Computed values

Formula  Space group  Case  experiment  Theory  Calculated energy band gap [eV]
PuSb  #123  -  -  LDA  0.00
YNiS<sub>3</sub>  #62  (001) in-plane biaxial strain of -2%  -  SOGGA  0.00
C<sub>2</sub>Cl<sub>4</sub>N<sub>3</sub>P  #63  uniaxially strained by -3% along [001]  -  HSE06+D3  4.95
Fr2AgCl6  Fm-3m  at 6 GPa  -  r²SCAN  0.00
Sr<sub>3</sub>LiPd<sub>3</sub>  #63  +3.6% [010]/[100] shear strain  -  HSE  0.00
Fe4Co4PtNi  Amm2  at 5 GPa  -  r²SCAN  0.00
Nb<sub>10</sub>Ge<sub>7</sub>  #162  -  -  r²SCAN  0.00
Mn2AlB2 MAB phase  Cmmm  -  band gap 0 eV (metallic, no gap)  HISS  0.00
Pt<sub>5</sub>GaAs  #123  -  -  r²SCAN+rVV10  0.00
Sn<sub>2</sub>Si<sub>5</sub>C<sub>4</sub>Ge<sub>3</sub>  #160  P = 1 GPa  -  rev-vdW-DF2  0.00
V2WSi6  C222  -1% uniaxial strain along [001]  -  GGA-PBEsol  0.00
Cs<sub>2</sub>NaNF<sub>6</sub>  #225  -  -  evGW0@r²SCAN  5.87
full-Heusler Co<sub>2</sub>FeSi  -  uniaxially strained by -1.5% along [111]  -  GGA-PBEsol  0.00
SnS<sub>2</sub>  #194  -  SnS2 (phase not stated): band gap 2.18 eV (bulk)  HSE06+D3(BJ)  0.99
KRb2Ag3O6  P2/m, No. 10  -  -  DD-r²SCANH  2.93
VWMoSe<sub>6</sub>  #156  lattice fixed to that of NbWMoSe<sub>6</sub>  -  GGA-PBEsol  0.00
CoFe  #67  +3.38% [010]/[100] shear strain  unstrained CoFe (phase not stated): band gap 0 eV (metallic, no gap)  GGA-PBEsol  0.00
BaLaFeSnO<sub>6</sub>  #7  lattice fixed to that of SrLaFeSnO<sub>6</sub>  -  PBEsol+DMFT  3.87
CaAu<sub>3</sub>Ni<sub>2</sub>  #191  -  -  vdW-DF-cx  0.00
InGa4N5  Cm  -  InGa4N5 (alloy, P63mc): band gap 2.58 eV (film, 51 nm, band-edge photoluminescence peak)  HSE  2.21
K<sub>2</sub>H<sub>4</sub>CoS<sub>2</sub>O<sub>10</sub>  #2  -  -  HSE  4.88
LuNbO<sub>4</sub>  #13  -  -  HSE  4.97
SbF5  I4/m  -  -  HSE06+D3  6.22
NbCu<sub>2</sub>  #63  lattice fixed to that of VCu<sub>2</sub>  -  AM05  0.00
Mg<sub>3</sub>Y<sub>2</sub>Co<sub>2</sub>  #65  -  -  HSE  0.00
Bi5SbS4Te5  P3m1  -  -  M06-2X  2.95
ZrPtS<sub>4</sub>  #10  (100) in-plane biaxial strain of +1%  -  PBE0@PBE  1.97
In<sub>3</sub>AlP<sub>3</sub>As  #156  (0001) in-plane biaxial strain of -0.75%  -  HSE  1.40
AgGaS2  R-3m  +0.75% shear strain between [11-20] and [1-100]  unstrained AgGaS2 (I-42d): band gap 2.7 eV (300 K, thermal gap)  HISS  2.09
PtCu3  Pmm2  -  PtCu3 (disordered fcc (A1), Fm-3m): band gap 0 eV (metallic, no gap)  GGA-PBEsol  0.00
CsZn4N2As  P4/mmm  -  -  HSE  0.25
Cs<sub>2</sub>NiIClBr<sub>2</sub>  #6  -  -  HSE  2.78